With HSE06 hybrid DFT, we obtain for C₁₂H₁₆O₂ (No. 2) a theoretical least direct gap of 4.93 eV and a theoretical band gap with spin-orbit coupling of 4.86 eV.

With HSE06 hybrid DFT, we obtain for InZnLaSe₃ (No. 62) a theoretical least direct gap of 1.65 eV and a theoretical band gap with spin-orbit coupling of 1.59 eV.

Experiment gives Cs2O (R-3m) a smallest direct gap of 2.2 eV (powder, 4.2 K, optical absorption) and a band gap of 2.0 eV. Calculations on Cs2O (P-3m1) with HSE06 hybrid DFT yield a theoretical least direct gap of 2.79 eV and a theoretical band gap with spin-orbit coupling of 2.15 eV.

Calculations on monoclinic Sm₂SiO₄Te with HSE06 hybrid DFT (remark: 4f levels left out) yield a theoretical least direct gap of 2.51 eV, a theoretical band gap with spin-orbit coupling of 2.37 eV and a theoretical least direct gap with spin-orbit coupling of 2.37 eV.

Calculations on C₂₄H₂₀AsI (No. 82) with HSE06 hybrid DFT yield a theoretical least direct gap of 3.11 eV, a theoretical band gap with spin-orbit coupling of 2.83 eV and a theoretical least direct gap with spin-orbit coupling of 2.83 eV.

With HSE06 hybrid DFT, we obtain for AgBiOF2 (Cmcm) a theoretical least direct gap of 2.77 eV, a theoretical band gap with spin-orbit coupling of 2.30 eV and a theoretical least direct gap with spin-orbit coupling of 2.49 eV.

Calculations on Ni₂ZnO₄ (No. 1) with HSE06 hybrid DFT yield a theoretical least direct gap of 1.35 eV.

Calculations on MnCs₃Cl₅ (No. 140) with r2SCAN+U+rVV10 yield a theoretical least direct gap of 5.01 eV.